With SCAN, we obtain for hexagonal close-packed Rh a density of states within about 0.2 eV of the Fermi level of 1.638 states/eV per atom.
With DFT (PBEsol), we obtain for Ag3As [P6_3/mmc, No. 194] a density of states within about 0.2 eV of the Fermi level of 0.227 states/eV per atom.
With DFT-LDA, we obtain for MgZnO2 [R-3m] (+1.2% uniaxial strain along [0001]) a mean electron mass of 0.26 m_e.
With DFT (PBEsol), we obtain for TiZr4N5 [C2/m, No. 12] (ε_biax = +3% in the (001) plane) a density of states within about 0.2 eV of the Fermi level of 0.390 states/eV per atom.
With PBE+U, we obtain for NaNiGeO4 [P212121] a volume of 15.0 Å³/atom.
With DFT-LDA, we obtain for Heusler ScPd2In [Fm-3m] a volume of 16.5 Å³/atom.
With DFT (PBEsol), we obtain for AuYSeTe [P3m1] (at 2 GPa) a volume of 27.9 Å³/atom.
With DFT (PBE), we obtain for a sheet of GaIn2Sb3S9 a mean electron mass of 0.19 m_e.
With PET-OMAD-S (machine-learned potential), we obtain for Cd4KAs3 [R-3m, No. 166] a volume of 25.7 Å³/atom. As measured, Cd4KAs3 (R-3m) has a volume of 25.91 Å³/atom (200 K, diffraction).
Calculations on Cu3Te2Se [P-6m2, No. 187] with SevenNet-l3i5 (machine-learned potential) yield a lowest optical phonon at the zone centre (negative if imaginary) of -34.20 cm⁻¹.
Calculations on Mo2GeSn [P-6m2, No. 187] (4 GPa) with DFT (PBEsol) (remark: doubtful) yield a density of states at the Fermi level of 0.766 states/eV per atom and a mean Fermi velocity of 2.728 10⁵ m/s.
With PET-OMat-S (machine-learned potential), we obtain for Ga4InP2Sb3 [R3m, No. 160] (ε_biax = -1.5% in the (0001) plane) a volume of 26.8 Å³/atom.